Simulation summary

According to r2SCAN meta-GGA, alpha-MnO4S (under biaxial strain of -2.4% in the (001) plane) has a lattice parameter a of 5.159 Å, a b-axis lattice constant of 7.866 Å, a c of 6.970 Å, a mass density of 3.546 g/cc, an average nearest-neighbor distance of 1.577 Å and a minimum first-shell distance around O of 1.461 Å. In experiments on MnO4S (Cmcm), a = 5.267, b = 8.046, c = 6.848 Å (diffraction, on the paper's own axes). In experiments on unstrained MnO4S (α, Cmcm), the density is 3.46 g/cm³ (X-ray density, from lattice constants).
At the GGA-PBEsol level, Au2MnPd6 [C2/m, monoclinic] shows a lattice parameter a of 8.743 Å, a b-axis lattice constant of 3.921 Å, a c of 8.265 Å, a mass density of 13.40 g/cc, an average nearest-neighbor distance of 2.737 Å and a lattice angle β of the conventional cell of 108.0 °.
According to GGA-PBEsol, Co5NiPd4 [P3m1, trigonal] ([1-100] axis strained uniaxially by -1%) has a lattice parameter a of 2.597 Å, a c of 20.82 Å, a mass density of 10.56 g/cc, an average nearest-neighbor distance of 2.501 Å, a minimum first-shell distance around Ni of 2.428 Å and a maximum first-shell bond length around nickel of 2.624 Å.
At the r2SCAN meta-GGA level, tetragonal BCr (under 5 GPa) shows a lattice parameter a of 2.888 Å, a c of 15.53 Å, a mass density of 6.441 g/cc, an average nearest-neighbor distance of 1.950 Å, a minimum first-shell distance around Cr of 2.135 Å and a maximum first-shell bond length around chromium of 2.245 Å. Experiment gives BCr (MoB type (low-temperature modification), I41/amd) at ambient pressure a = 2.94, c = 15.72 Å. Experiment gives BCr (tetragonal, I41/amd) at ambient pressure a density of 6200 kg/m³.
According to r2SCAN meta-GGA, Pt2Si3 [P-4c2, tetragonal] has a lattice parameter a of 5.970 Å, a c of 8.692 Å, a mass density of 10.17 g/cc and an average nearest-neighbor distance of 2.471 Å.
At the GGA-PBEsol level, CoPt2W [Cmcm, orthorhombic] (under 2 GPa) shows a lattice parameter a of 5.325 Å, a b-axis lattice constant of 9.447 Å, a c of 4.376 Å, a mass density of 19.10 g/cc, an average nearest-neighbor distance of 2.625 Å and a minimum first-shell distance around W of 2.625 Å.
According to r2SCAN meta-GGA, Ca2O3Ta [Immm, orthorhombic] has a lattice parameter a of 3.122 Å, a b-axis lattice constant of 4.608 Å, a c of 10.26 Å, a mass density of 6.952 g/cc, an average nearest-neighbor distance of 2.287 Å and a minimum first-shell distance around Ca of 2.302 Å.
According to HSE06 hybrid DFT, Pb2HfTiO6 [I4/mmm] has a lattice parameter a of 5.691 Å, a c of 8.047 Å, a mass density of 9.389 g/cc and an average nearest-neighbor distance of 2.144 Å.
According to r2SCAN meta-GGA, Al2Co4GeSi3 [Cm, monoclinic] (under 5 GPa) has a lattice parameter a of 11.38 Å, a b-axis lattice constant of 3.881 Å, a c of 6.729 Å, a mass density of 6.183 g/cc, an average nearest-neighbor distance of 2.275 Å and a minimum first-shell distance around Ge of 2.269 Å.
At the HSE06 hybrid DFT level, Al3B3N3P2Sb [P31m, trigonal] (under biaxial strain of -0.75% in the (0001) plane) shows a lattice parameter a of 5.541 Å, a c of 5.456 Å, a mass density of 3.881 g/cc, an average nearest-neighbor distance of 1.788 Å, a minimum first-shell distance around B of 1.596 Å and a maximum first-shell bond length around boron of 1.596 Å.
At the r2SCAN meta-GGA level, LaCuSb [P63/mmc] shows a lattice parameter a of 4.494 Å, a c of 17.05 Å, a mass density of 7.221 g/cc and an average nearest-neighbor distance of 2.848 Å.
According to GGA-PBEsol, Lu2NbO8V [C2, monoclinic] (under 3 GPa) has a lattice parameter a of 6.961 Å, a b-axis lattice constant of 10.75 Å, a c of 4.955 Å, a mass density of 7.612 g/cc, an average nearest-neighbor distance of 1.871 Å and a minimum first-shell distance around Lu of 2.213 Å.
At the HSE06 hybrid DFT level, Cu4GeS8SiZn2 [C2, monoclinic] ([010] axis strained uniaxially by +3%) shows a lattice parameter a of 7.446 Å, a b-axis lattice constant of 10.77 Å, a c of 7.452 Å, a mass density of 4.123 g/cc, an average nearest-neighbor distance of 2.241 Å and a minimum first-shell distance around S of 2.149 Å.
According to HSE06 hybrid DFT, MgTe [P42/mnm, tetragonal] has a lattice parameter a of 7.798 Å, a c of 4.626 Å, a mass density of 3.587 g/cc, an average nearest-neighbor distance of 2.779 Å, a minimum first-shell distance around Mg of 2.779 Å and a maximum first-shell bond length around magnesium of 2.814 Å. Measurements on MgTe (wurtzite, P63mc) find a density of 3.85 g/cm³.
According to r2SCAN meta-GGA, In2NZn [Cmcm, orthorhombic] has a lattice parameter a of 3.353 Å, a b-axis lattice constant of 16.58 Å, a c of 4.868 Å, a mass density of 7.586 g/cc, an average nearest-neighbor distance of 2.423 Å and a minimum first-shell distance around In of 2.289 Å.
At the r2SCAN meta-GGA level, Ge6SSe3Te2 [P3m1, trigonal] shows a lattice parameter a of 3.990 Å, a c of 21.38 Å, a mass density of 5.409 g/cc and an average nearest-neighbor distance of 2.673 Å.
According to r2SCAN meta-GGA, Fe2Al [P-3m1] has a lattice parameter a of 4.086 Å, a c of 2.557 Å, a mass density of 6.230 g/cc and an average nearest-neighbor distance of 2.477 Å.
At the r2SCAN meta-GGA level, AlGeNi [F-43m, cubic] shows a lattice parameter a of 5.587 Å, a mass density of 6.028 g/cc and an average nearest-neighbor distance of 2.419 Å.
According to r2SCAN meta-GGA, SrCuO2 [Cmcm] (-2.4% uniaxial strain along [001]) has a lattice parameter a of 3.612 Å, a b-axis lattice constant of 16.35 Å, a c of 3.836 Å, a mass density of 5.372 g/cc, an average nearest-neighbor distance of 2.059 Å and a minimum first-shell distance around Cu of 1.910 Å. When SrCuO2 (Cmcm) is measured, a = 3.57, b = 16.32, c = 3.91 Å (300 K, on the paper's own axes). When unstrained SrCuO2 (Cmcm) is measured, the density is 5.32 g/cm³ (single crystal, X-ray density).
According to r2SCAN meta-GGA, Cu2IrNi [C2/m, monoclinic] (under biaxial strain of +2% in the (100) plane) has a lattice parameter a of 8.483 Å, a b-axis lattice constant of 2.617 Å, a c of 4.523 Å, a mass density of 12.74 g/cc, an average nearest-neighbor distance of 2.549 Å and a minimum first-shell distance around Ni of 2.537 Å.
According to HSE06 hybrid DFT, 36H-CSi [P3m1, trigonal] has a lattice parameter a of 3.074 Å, a c of 90.47 Å, a mass density of 3.238 g/cc, an average nearest-neighbor distance of 1.882 Å, a minimum first-shell distance around C of 1.881 Å and a maximum first-shell bond length around carbon of 1.890 Å. When it is measured, a = 3.078, c = 90.65 Å (diffraction). When CSi (phase not stated) is measured, the density is 3.21 g/cm³ (pore-free).
At the GGA-PBEsol level, Fe5PtNi2 [I4/mmm] shows a lattice parameter a of 3.567 Å, a c of 14.62 Å, a mass density of 10.56 g/cc and an average nearest-neighbor distance of 2.490 Å.
At the r2SCAN meta-GGA level, Lu2BiO2 [I4/mmm] shows a lattice parameter a of 3.791 Å, a c of 13.22 Å, a mass density of 10.33 g/cc and an average nearest-neighbor distance of 2.441 Å. As measured, it has a = 3.806, c = 13.023 Å (ThCr2Si2 type, polycrystal, oxygen-deficient, nominal Lu2O0.7Bi2.0, powder XRD Rietveld).
According to r2SCAN+rVV10, PbSe2Sn [Amm2, orthorhombic] ([010] axis strained uniaxially by -1%) has a lattice parameter a of 4.349 Å, a b-axis lattice constant of 4.228 Å, a c of 11.91 Å, a mass density of 7.337 g/cc, an average nearest-neighbor distance of 2.769 Å and a minimum first-shell distance around Pb of 2.873 Å.
At the r2SCAN meta-GGA level, Au2Ga2HfMg2 [R-3m, rhombohedral] shows a lattice parameter a of 4.364 Å, a c of 23.55 Å, a mass density of 9.752 g/cc and an average nearest-neighbor distance of 2.681 Å.
At the r2SCAN meta-GGA level, MgS6SeZn6 [R3m, rhombohedral] (under biaxial strain of +2% in the (0001) plane) shows a lattice parameter a of 3.939 Å, a c of 65.52 Å, a mass density of 3.892 g/cc, an average nearest-neighbor distance of 2.357 Å, a minimum first-shell distance around S of 2.332 Å and a maximum first-shell bond length around sulfur of 2.452 Å.
At the rev-vdW-DF2 level, WVS2Te2 [P-6m2] (spins ferromagnetic) shows a lattice parameter a of 3.345 Å, a c of 12.79 Å, a mass density of 7.425 g/cc and an average nearest-neighbor distance of 2.562 Å.
According to r2SCAN meta-GGA, IrLaO6Sb [P-31c, trigonal] has a lattice parameter a of 5.305 Å, a c of 10.33 Å, a mass density of 7.244 g/cc and an average nearest-neighbor distance of 2.056 Å.
According to r2SCAN meta-GGA, A15 AuZr3 has a lattice parameter a of 5.510 Å, a mass density of 9.343 g/cc, an average nearest-neighbor distance of 2.836 Å, a minimum first-shell distance around Au of 3.080 Å and a maximum first-shell bond length around gold of 3.080 Å. Measurements on it find a = 5.482 Å (A15).
At the r2SCAN meta-GGA level, BaO6SrZr2 [Imm2, orthorhombic] ([100] axis strained uniaxially by -2%) shows a lattice parameter a of 5.775 Å, a b-axis lattice constant of 8.319 Å, a c of 5.945 Å, a mass density of 5.853 g/cc, an average nearest-neighbor distance of 2.198 Å and a minimum first-shell distance around O of 2.080 Å.
According to HSE06+D3, orthorhombic S2Si (under biaxial strain of -1.5% in the (010) plane) has a lattice parameter a of 5.480 Å, a b-axis lattice constant of 10.28 Å, a c of 5.451 Å, a mass density of 1.995 g/cc, an average nearest-neighbor distance of 2.120 Å and a minimum first-shell distance around Si of 2.120 Å. In the lab, S2Si (Ibam) shows a = 5.564 Å (structure determination, on the paper's own axes). In the lab, unstrained S2Si (orthorhombic, Ibam) shows a density of 2.02 g/cm³.
At the GGA-PBEsol level, FeSi-type CrGe ([111] axis strained uniaxially by +0.75%) shows a lattice parameter a of 4.706 Å, a mass density of 7.942 g/cc, an average nearest-neighbor distance of 2.382 Å, a minimum first-shell distance around Cr of 2.378 Å, a maximum first-shell bond length around chromium of 2.906 Å and an average transverse strain of -0.189 %. When unstrained CrGe (FeSi type, P213) is measured, a = 4.78 Å.